* HfNb₂VC₄ (R3m, #160), point defect Va(Nb)× (site 1 of 2), 32-atom cell, from the pure elements: GGA-PBE formation energy 5.1 eV
* BiSb3Te6 (Cm), sheet, 1 layer: PBE+D3(BJ) electron affinity 3.9 eV
* YScAl₄N₆ (Cm, #8), point defect O(N) (site 2 of 4), 1 in 18: GGA-PBEsol (remark: doubtful) net spin moment of the cell 0.330 μB, largest spin moment on one atom 0.063 μB
* wurtzite silicon carbide: GGA-PBEsol formation energy -0.3 eV per atom; vs measured: SiC (cubic, beta, F-43m): formation enthalpy = -65.3 kJ/mol (298.15 K)
* Ba₆SiGeO₁₀ (I-42m, #121): GGA-PBEsol (remark: doubtful) hole mass (harmonic mean over directions) 1.125 m_e
* TiPtSi₂, slab model of the (010) surface, about 9 Å thick (on the ordered crystal's own axes), with Al for the outermost Si: GGA-PBEsol calculated band gap 0.0 eV
* 3R-tungsten disulfide (R3m, #160), freestanding sheet, 2 layers: r²SCAN+rVV10 calculated band gap 1.5 eV; vs measured: WS2 (R3m): optical gap = 2.02 eV (film, 1 layer, photoluminescence band centre)
* Ti2HgSn (Pmmm): GGA-PBEsol lattice constant a 2.990 Å, lattice constant b 4.128 Å, lattice constant c 5.899 Å
* ordered Al₀.₂₅Ga₀.₇₅As (Pm-3m, #221): GGA-PBEsol (remark: doubtful: it includes the strain energy of another functional's geometry) energy of mixing from AlAs and GaAs in the Fm-3m structure 4.263 meV/atom
* MgCd₂SeTe₂ (P3m1, #156), (11-20) facet, 6.8 Å film: DFT-LDA (remark: doubtful: it includes the strain energy of another functional's geometry) surface energy 0.4 J/m²
* PdAs2 (I4/mmm), sheet, 5 layers: PBE+D3(BJ) (remark: doubtful) density of states within about 0.2 eV of the Fermi level 0.417 states/eV per atom
* Hf₃SeS₅ (P31m, #157), freestanding sheet, 2 layers: GGA-PBE (remark: doubtful) electron affinity 5.2 eV
* CsCl-type MgTl, point defect Sn(Tl), 12.5% Sn: DFT-LDA density of states within about 0.4 eV of the Fermi level 0.394 states/eV per atom
* NbW₃Se₂S₂Te₄ (Pm, #6): SCAN (remark: doubtful: the average over energy may be far from the value at the Fermi level itself, and can even change the other way) density of states within about 0.4 eV of the Fermi level 0.301 states/eV per atom
* Pd₅CdAs (P4/mmm, #123), point defect Va(Pd)× (12-fold site), 28-atom cell, from the pure elements: GGA-PBEsol formation energy 1.3 eV
* CdNi2Br6 (C2/m): DFT-LDA calculated band gap 0.5 eV
* AlBN₂ (Pmc2₁, #26), (010) facet, 15.0 Å film: DFT-LDA ionization energy 5.4 eV
* WAlN₂ (P3m1, #156): GGA-PBEsol lowest optical phonon at the zone centre (negative if imaginary) 172.0 cm⁻¹
* AlB2-type scandium diboride, (10-11) facet, 10.7 Å film: GGA-PBEsol work function 3.8 eV; vs measured: ScB2 (P6/mmm): work function = 2.9 eV (Richardson constant 4.6 A/cm2K2)
* GaSbTe₃ (R3m, #160), freestanding sheet, 3 layers: PBE+D3(BJ) (remark: doubtful) work function 4.9 eV
* NiCuAl (I4mm, #107): MACE-MPA-0 (machine-learned potential) bulk modulus 145 GPa
* AuCo3Sn4 (P2/m): r²SCAN (remark: doubtful: it includes the strain energy of another functional's geometry) formation energy 0.0 eV per atom
* PtNiGeSi (P4mm, #99), (110) facet, 9.4 Å film: GGA-PBEsol work function 4.8 eV
* PtNi₂ (P-3m1, #164), (10-11) facet, 4.3 Å film: SevenNet-l3i5 (machine-learned potential) surface energy 1.9 J/m²
* chromium(III) oxychloride, freestanding sheet: PBE+U ionization energy 6.4 eV
* Ti₄CrMoN₆ (C2/m, #12): MACE-MPA-0 (machine-learned potential) volume 9 Å³ per atom
* Zn₃In₂S₆ (P3m1, #156), point defect Cu(Zn) (site 3 of 3), 1 in 9: DFT-LDA (remark: doubtful: it includes the strain energy of another functional's geometry) substitution energy 0.7 eV
* HfScZr₂Cu₄Si₈ (I4mm, #107): PET-MAD-S 1.6 (machine-learned potential) bulk modulus 120 GPa
* LuYTa₂O₈ (P2, #3): GGA-PBE lattice constant a 5.120 Å, lattice constant b 5.568 Å, lattice constant c 5.302 Å
* C38-type manganese aluminum germanide, (100) facet, 5.8 Å film: DFT-LDA work function 4.5 eV
* NbW₃S₄Se₄ (P3m1, #156): SCAN (remark: doubtful: it includes the strain energy of another functional's geometry) formation energy -0.7 eV per atom
* LiMg₂Pt (R-3m, #166), point defect In(Li), under +2% of biaxial strain in the (111) plane, 1 in 8: GGA-PBE density of states within about 0.4 eV of the Fermi level 0.353 states/eV per atom